{"compound": "VBi2MnO6", "space_group": "C2/c", "method": "DFT (r2SCAN)", "magnetization M [μ_B/atom]": 0.6}
{"compound": "SnIn3Pt2", "space_group": "R3m", "method": "PET-MAD-S 1.6 (machine-learned potential)", "atomic volume [A^3/atom]": 22}
{"compound": "marcasite-type FeSe2", "space_group": "Pnnm", "system": "+2% biaxial strain in the (010) plane", "observed": "unstrained FeSe2 (orthorhombic, Pnnm): band gap = 1.0 eV", "method": "DFT (r2SCAN)", "theoretical E_g [eV]": 0.7}
{"compound": "Zn4GeSiO8", "space_group": "I-4", "system": "+4.5% uniaxial strain along [100]", "method": "DFT (PBEsol)", "electron effective mass [m₀]": 0.28}
{"compound": "SnGe4S5", "space_group": "I4/mmm", "system": "on the lattice of SnGe4Se5", "method": "DFT (PBE)", "mean distance to the closest neighbouring atom [Å]": 2.529, "mean S-site bond distance (CN = 6) [Å]": 2.882}
{"compound": "Rh2YSi2", "space_group": "I4/mmm", "system": "pressurized to 2 GPa", "method": "DFT (PBEsol)", "remark": "without LO-TO splitting", "highest optical phonon frequency at Γ [1/cm]": 472}
{"compound": "InSc3N4", "space_group": "C2/m", "system": "under biaxial strain of +1% in the (001) plane", "method": "DFT (LDA)", "E(ε) − E(0) [meV per atom]": 3.014, "direction-averaged in-plane stress σ_ip (positive for tension) [GPa]": 4.181}
{"compound": "NaCl-type yttrium arsenide", "method": "DFT (PBEsol)", "bulk modulus B [GPa]": 83}
{"compound": "V2O5", "space_group": "C2/m", "system": "on the lattice of Ta2O5", "method": "PET-OMat-S (machine-learned potential)", "lowest zone-centre optic mode frequency (negative when imaginary) [1/cm]": -151.0}
{"compound": "ZrVSi2", "space_group": "Pmc21", "system": "on the lattice of ZrTiSi2", "method": "vdW-DF-cx", "theoretical E_g [eV]": 0.0}
{"compound": "Ga4Tl4Se6TeS", "space_group": "Amm2", "method": "DFT (PBEsol)", "electron effective mass [m₀]": 0.35}
{"compound": "alpha-cristobalite germanium dioxide", "system": "under biaxial strain of +0.8% in the (110) plane", "observed": "unstrained GeO2 (P42/mnm): volume = 9.22 Å³/atom (diffraction)", "method": "PBE+D3(BJ)", "atomic volume [A^3/atom]": 14}
{"compound": "MnGa4", "space_group": "Im-3m", "method": "DFT (PBE)", "remark": "doubtful", "density of electronic states g(E) within roughly 0.4 eV on either side of the Fermi level [states/eV per atom]": 0.349}
{"compound": "AlAs", "space_group": "Pa-3", "observed": "AlAs (F-43m): volume = 22.67 Å³/atom (diffraction)", "method": "AM05", "atomic volume [A^3/atom]": 21}
{"compound": "boron arsenide (BAs)", "space_group": "P-6m2", "observed": "BAs (cubic, F-43m): bulk modulus = 148 GPa", "method": "GFN1-xTB (tight binding)", "bulk modulus B [GPa]": 73}
{"compound": "PtPdSi2", "space_group": "Pmc21", "method": "rSCAN", "density of electronic states g(E) within roughly 0.2 eV on either side of the Fermi level [states/eV per atom]": 0.240}
{"compound": "rocksalt silver bromide", "space_group": "Fm-3m", "system": "under biaxial strain of -1% in the (111) plane", "observed": "unstrained AgBr (Fm-3m): volume = 24.04 Å³/atom (diffraction)", "method": "PW91", "atomic volume [A^3/atom]": 25}
{"compound": "SnCSi6", "space_group": "P-42m", "system": "-1.5% biaxial strain in the (001) plane, other dimensions held", "method": "DFT (PBEsol)", "E(ε) − E(0) [meV per atom]": 6.147, "direction-averaged in-plane stress σ_ip (positive for tension) [GPa]": -3.558}
{"compound": "CaAgGaSb2", "space_group": "P3m1", "system": "+2% biaxial strain in the (0001) plane", "method": "MACE-MPA-0 (machine-learned potential)", "E(ε) − E(0) [meV per atom]": 5.061, "direction-averaged in-plane stress σ_ip (positive for tension) [GPa]": 1.371}
{"compound": "gamma-triphosphorus pentanitride", "system": "-3.6% (001) biaxial strain, out-of-plane dimension fixed", "observed": "P3N5 (amorphous): static permittivity = 4.4 (film, 298 K, plasma-deposited, independent of frequency)", "method": "DFT (LDA)", "total (electronic + ionic) dielectric constant": 10}
{"compound": "Ga3P2As", "space_group": "I-4m2", "method": "revPBE", "theoretical E_g [eV]": 1.5}
{"compound": "Ag2Mo5", "space_group": "Fmmm", "method": "DFT (r2SCAN)", "density of electronic states g(E) within roughly 0.2 eV on either side of the Fermi level [states/eV per atom]": 0.662}
{"compound": "ZrW5N6", "space_group": "P-31m", "system": "+1% uniaxial strain along [1-100]", "method": "WC", "theoretical E_g [eV]": 0.0}
{"compound": "MnCrO4", "space_group": "Cmmm", "system": "+2.4% strain along the [001] axis, no transverse cell relaxation", "method": "DFT (PBE)", "theoretical E_g [eV]": 0.0}
{"compound": "SnSeTe", "space_group": "P-3m1", "method": "r2SCAN+D3(BJ)", "formation enthalpy [eV per atom]": -0.1}
{"compound": "H4MgZnO4", "space_group": "C2/m", "system": "[010] axis strained uniaxially by +0.75%", "method": "HSE06@PBE", "theoretical E_g^dir [eV]": 5.370}
{"compound": "PtSb4", "space_group": "Ccce", "method": "PET-OMat-S (machine-learned potential)", "atomic volume [A^3/atom]": 26}
{"compound": "BiGaFe3Mn3", "space_group": "P-6m2", "system": "[0001] axis strained uniaxially by -1%", "method": "DFT (PBE)", "magnetization M [μ_B/atom]": 1.4}
{"compound": "PbSb2Te4", "system": "nanosheet", "method": "DFT (PBEsol)", "valence band maximum below the vacuum level [eV]": 5.1}
{"compound": "Ti3HfSi8", "space_group": "Amm2", "method": "DFT (PBEsol)", "formation enthalpy [eV per atom]": -0.7}
{"compound": "CoRuGeSi", "space_group": "P4mm", "system": "-2% biaxial strain in the (110) plane", "method": "DFT (LDA)", "density of electronic states g(E) within roughly 0.2 eV on either side of the Fermi level [states/eV per atom]": 0.696, "mean Fermi velocity ⟨v_F⟩ [10⁵ m/s]": 2.383, "E(ε) − E(0) [meV per atom]": 15.29, "direction-averaged in-plane stress σ_ip (positive for tension) [GPa]": -10.25}
{"compound": "zirconium disulfide (ZrS2)", "space_group": "P-3m1", "system": "under biaxial strain of -1.5% in the (0001) plane", "observed": "unstrained ZrS2 (P-3m1): highest zone-centre phonon = 335 cm⁻¹ (Raman at room temperature)", "method": "PBE+D3(BJ)", "remark": "without LO-TO splitting", "highest optical phonon frequency at Γ [1/cm]": 336}